Calculated properties

We ran AM05 on TaAsO (P21/c, #14) and found that its electronic density of states near the Fermi level (within about 0.4 eV) is 0.406 states/eV per atom.

We ran rSCAN on Ti2NbN3 (P-3m1, #164) and found that its computed E_gap is 0.0 eV.

When MgHgH3F (Amm2, #38) (at 2 GPa) is calculated with DFT (PBEsol), the cell volume per atom is 11 Å^3/atom.

We ran DFT (PBEsol) on Ba3Hf3Al2 (P-4m2) and found that its E_form is 0.4 eV atom⁻¹.

We ran PET-OMAD-S (machine-learned potential) on W6PtAl (Pm-3, #200) (remark: without LO-TO splitting) and found that its highest-frequency Γ mode without LO–TO splitting is 336 cm⁻¹.

When Ba2BiTaS6 (Fm-3m, #225) is calculated with DFT (PBEsol), the ρ is 5.467 g/cm3, the average nearest-neighbour interatomic distance is 2.667 Å, the unit-cell parameter a is 10.13 Å and the average distance from the S site to its first coordination shell is 2.405 Å.

When Pb3Ge2Sn (P3m1, #156) is calculated with PET-MAD-S 1.6 (machine-learned potential), the second-order elastic constant C44 is 16.39 GPa.

When an atomically thin sheet of BiSbI6 is calculated with DFT-LDA, the electron affinity is 4.2 eV.

We ran SevenNet-0 (machine-learned potential) on CsTlPb2F6 (R3, #146) (+1% biaxial strain in the (0001) plane) and found that its cell volume per atom is 23 Å^3/atom.

When RuCoNi (C2/m, #12) is calculated with r2SCAN meta-GGA, the E_form is 0.1 eV atom⁻¹.

When ordered Sn0.5Ge0.5Te (Cm, #8) (+1.5% biaxial strain in the (001) plane) is calculated with DFT (PBEsol), the cell volume per atom is 29 Å^3/atom.

When ordered Mg0.25Cd0.25Zn0.5O (P3m1, #156) (+1.5% biaxial strain in the (0001) plane) is calculated with mBJ, the CBM effective mass is 0.42 m₀.

When Sc3RuC4 (Immm, #71) is calculated with DFT (PBEsol) (remark: doubtful: it includes the strain energy of another functional's geometry), the E_form is -0.5 eV atom⁻¹.

We ran HSE06@PBE on HfSn2S6 (C2/m, #12) (at 3 GPa) and found that its computed E_gap is 1.0 eV.

We ran PET-OMat-S (machine-learned potential) on Zr6CoAl2 (P-62m, #189) (+4.5% uniaxial strain along [11-20], other dimensions held) and found that its strain energy is 18.40 meV atom⁻¹ and its uniaxial stress σ (positive in tension) is 6.273 GPa.

We ran DFT (PBEsol) on CoAg2Cu (Pmm2, #25) (+3% biaxial strain in the (001) plane, other dimensions held) and found that its magnetization M is 0.4 μ_B/atom.

We ran TPSS on GeSi2 (C2/m, #12) (+3.6% uniaxial strain along [100], other dimensions held) and found that its computed E_gap is 0.4 eV.

When titanium nickel tin (TiNiSn) (F-43m, #216) (on the lattice of HfNiSn) is calculated with PET-OMat-S+D3(BJ) (machine-learned potential), the lowest zone-centre optic mode frequency (negative when imaginary) is 198.1 cm⁻¹.

We ran HSE06@PBE on ordered Ga0.25Al0.75N (Pm, #6) and found that its computed E_gap is 4.9 eV. Measurements on Ga0.25Al0.75N (alloy, P63mc) find a band gap of 5.2 eV (film, doped, 295 K, photoluminescence).

We ran DFT (PBEsol) on PbSrTi2O6 (Amm2, #38) and found that its lowest zone-centre optic mode frequency (negative when imaginary) is 29.81 cm⁻¹.

We ran DFT (PBEsol) on TaVRh2 (P4/mmm, #123) and found that its cell volume per atom is 14 Å^3/atom.

We ran Stillinger-Weber (force field) on Cd3Hg3S5Se (Cm) and found that its lowest zone-centre optic mode frequency (negative when imaginary) is 51.50 cm⁻¹.

We ran DFT (PBEsol) on PbZnSSe (P4/mmm, #123) (at 4 GPa) and found that its electronic density of states near the Fermi level (within about 0.2 eV) is 0.211 states/eV per atom and its mean Fermi speed is 7.673 10⁵ m/s.

We ran PBEsol0 on SnGe3S2Se2 (Pm) (+1.2% uniaxial strain along [010]) and found that its computed E_gap is 2.0 eV.

We ran MEAM (force field) on MnCo3 (P-6m2, #187) and found that its second-order elastic constant C44 is 57.95 GPa, its VRH Poisson's ratio is 0.330, its polycrystalline longitudinal sound velocity is 5.707 km/s, its aggregate shear-wave velocity VS is 2.872 km/s and its Debye temperature derived from elastic moduli is 427.8 K.

When Sr2ZnWO6 (P21/c) (+2% biaxial strain in the (001) plane) is calculated with DFT-LDA, the unit-cell parameter a is 5.672 Å, the cell parameter along the b axis is 5.659 Å, the cell parameter along the c axis is 9.532 Å, the ρ is 7.020 g/cm3, the average nearest-neighbour interatomic distance is 2.044 Å and the min. O–1NN distance is 1.912 Å. In the lab, Sr2ZnWO6 (P21/c) shows a = 5.63, b = 5.606 Å (powder X-ray diffraction, on the paper's own axes).

We ran MACE-MPA-0 (machine-learned potential) on InAl2BN4 (Cm, #8) and found that its E_form is -0.7 eV atom⁻¹.

We ran r2SCAN meta-GGA on W2MoO9 (Cmmm) (-2.25% biaxial strain in the (001) plane, other dimensions held) and found that its strain energy is 24.71 meV atom⁻¹ and its mean in-plane stress σ∥ (positive = tensile) is -11.88 GPa.

We ran DFT (PBE) on rhombohedral sodium hexafluoroarsenate (remark: doubtful: the cell is unstable against strain in DFT) and found that its second-order elastic constant C11 is -0.42 GPa, its second-order elastic constant C12 is 12.61 GPa, its second-order elastic constant C13 is 9.01 GPa, its second-order elastic constant C33 is 31.75 GPa and its second-order elastic constant C44 is 3.72 GPa.

We ran DFT (PBE) on LuTb4Co2As (I4/mcm) and found that its unit-cell parameter a is 7.471 Å and its cell parameter along the c axis is 12.99 Å.

When titanium orthosilicate (TiSiO4) (F222, #22) is calculated with SevenNet-0+D3(BJ) (machine-learned potential) (remark: without LO-TO splitting), the highest-frequency Γ mode without LO–TO splitting is 1099 cm⁻¹.

We ran PBE+D3(BJ) on ordered InSe0.5S0.5 (P-6m2, #187) and found that its K0 is 28 GPa.